First-principles data

Within r²SCAN+D3(BJ)-ATM, YSc5Al4 (P4/mmm) is found to have a volume of 21 Å³/atom.
Within r2SCAN, Rb5TlC2O6F2 (Pm) is found to have a volume of 19 Å³/atom.
Within r2SCAN, gamma-CsPbI3 (uniaxially strained by -0.8% along [100]) is found to have a volume of 46 Å³/atom. Measurements on unstrained CsPbI3 (Pnma) find a volume of 47.46 Å³/atom (295 K, diffraction).
Within HSE06, IrPtRu2Ni4Si4 (I4mm) (remark: doubtful: the cells may be in different spin or electronic states, so their differences needn't come from the stated change) is found to have a volume of 12 Å³/atom.
Within PBEsol, Cs3RbTlBr5 (P1) is found to have a volume of 43 Å³/atom.
thortveitite-type Sc2Si2O7 (-1.2% equibiaxial strain in (001)) was studied in MS1, where its volume equals 12 Å³/atom. In the lab, unstrained Sc2Si2O7 (C2/m) shows a volume of 11.47 Å³/atom (diffraction).
Within PET-OMat-S (machine-learned potential), In3Al2Sb5 (R3m) is found to have a volume of 34 Å³/atom.
Within PET-MAD-S 1.6 (machine-learned potential), Sr2BeN2 (I4/mmm) is found to have a volume of 17 Å³/atom.
Au2SiSb (R3m) was studied in PBEsol, where its volume equals 20 Å³/atom.
Sc3As2S (P-3m1) was studied in mBEEF, where its volume equals 20 Å³/atom.
Within r²SCAN+rVV10, SnPbCd2SeTe3 (Pm) is found to have a volume of 34 Å³/atom.
NbP2 (C2/m) was studied in HSE06, where its volume equals 16 Å³/atom.
NiAl4 (R-3m) was studied in PBEsol, where its volume equals 15 Å³/atom.
Within r2SCAN, ZrGe3Si2N8 (R-3m) is found to have a volume of 10 Å³/atom.
Within rev-vdW-DF2, PbSc2S4 (R-3m) is found to have a volume of 23 Å³/atom. Measurements on PbSc2S4 (Pnma) find a volume of 21.40 Å³/atom (diffraction).
Within SevenNet-l3i5 (machine-learned potential), VRh (Cmmm) is found to have a volume of 14 Å³/atom. In the lab, VRh (P4/mmm) shows a volume of 13.58 Å³/atom (diffraction).